r2SCAN+rVV10 predicts that SrMgS2 (P4/mmm) has a formation energy of -1.9 eV/atom.
MS2 predicts that Ag5Ba2LaTe6 (C2/m) (remark: doubtful: it includes the strain energy of another functional's geometry) has a formation energy of -0.9 eV/atom.
PBE gives NbSi6V2 (C2/m) a formation energy of -0.4 eV/atom.
PBE predicts that GeBi2Te4 (I-4m2) has a formation energy of -0.1 eV/atom. In experiments on GeBi2Te4 (R-3m), the formation enthalpy is -114 kJ/mol.
optB88-vdW predicts that HfO6Pb2Zr (P4/mmm) (remark: doubtful: it includes the strain energy of another functional's geometry) has a formation energy of -2.8 eV/atom.
PBE gives CHfNW (R3m) a formation energy of -0.7 eV/atom.
PBE gives CaF4Mg (P4/mmm) a formation energy of -3.6 eV/atom.
SCAN predicts that C40 Si2W has a formation energy of -0.2 eV/atom. In experiments on Si2W (I4/mmm), the formation enthalpy is -94.1 kJ/mol (298 K).
PBE+U predicts that Ba3Fe2Mn3O12 (P-62m) has a formation energy of -2.0 eV/atom.
LDA predicts that Nb2IrCo5 (Amm2) has a formation energy of -0.3 eV/atom.
PET-MAD-S 1.6 (machine-learned potential) gives Al6Se7 (P21/m) a formation energy of -0.7 eV/atom.
PBEsol predicts that BaO6SnZr2 (P4/mmm) has a formation energy of -2.9 eV/atom.
rSCAN predicts that AlGa2InO6 (Cm) (remark: doubtful: it includes the strain energy of another functional's geometry) has a formation energy of -2.3 eV/atom.
PBE predicts that nickeline (AsNi) (P63/mmc) (initial symmetry P63/mmc) has a formation energy of -0.3 eV/atom. When it is measured, the formation enthalpy is -72 kJ/mol (hexagonal, 298 K).
r2SCAN gives HgS5Zn4 (R3m) (remark: doubtful: it includes the strain energy of another functional's geometry) a formation energy of -0.8 eV/atom.
SevenNet-l3i5+D3(BJ) (machine-learned potential) gives Al4SSeTe2 (P3m1) a formation energy of -0.5 eV/atom.
PBE gives Al2C4Ti3V3 (P3m1) a formation energy of -0.7 eV/atom.
PBEsol predicts that CoRuSi4 (R-3m) has a formation energy of -0.4 eV/atom.
r2SCAN predicts that MoGe2 (Pnma) (remark: doubtful: it includes the strain energy of another functional's geometry) has a formation energy of -0.1 eV/atom.
r2SCAN+rVV10 gives PdRuSi (P-62m) (remark: doubtful: it includes the strain energy of another functional's geometry) a formation energy of -0.4 eV/atom.
PBE predicts that AlCo2Fe (P4/mmm) has a formation energy of -0.3 eV/atom. Measurements on AlCo2Fe (alloy, Pm-3m) find a formation enthalpy of -90 kJ/mol (298 K, high-temperature direct synthesis calorimetry).
r2SCAN gives ReRu (Pm-3m) (remark: doubtful: it includes the strain energy of another functional's geometry) a formation energy of 0.5 eV/atom.
MACE-MPA-0 (machine-learned potential) gives ZrTi3Si3Ge (Pm) a formation energy of -0.7 eV/atom.
LAK gives AgCoCu2 (Pmmm) (remark: doubtful: it includes the strain energy of another functional's geometry) a formation energy of 0.2 eV/atom.
r2SCAN predicts that GePb2C2Sn (Imm2) (remark: doubtful: it includes the strain energy of another functional's geometry) has a formation energy of 0.9 eV/atom.
PET-OMAD-S (machine-learned potential) predicts that N3Sc2Y (P-3m1) has a formation energy of -2.0 eV/atom.
LAK gives Ru2Ga (Cmmm) (remark: doubtful: it includes the strain energy of another functional's geometry) a formation energy of 0.1 eV/atom.
PBE+D3(BJ) gives HfS2Se2Sn (Pm) a formation energy of -0.9 eV/atom.
PBEsol predicts that CrMo2N4Ti (P2/m) (remark: doubtful: it includes the strain energy of another functional's geometry) has a formation energy of -0.8 eV/atom.
r2SCAN predicts that petedunnite (CaO6Si2Zn) (C2/c) has a formation energy of -2.9 eV/atom.
LDA predicts that HfO6RuSr2 (C2/m) (remark: doubtful: it includes the strain energy of another functional's geometry) has a formation energy of -3.0 eV/atom.
PET-OMat-S (machine-learned potential) predicts that Co4Cr5V (P4/mmm) has a formation energy of 0.1 eV/atom.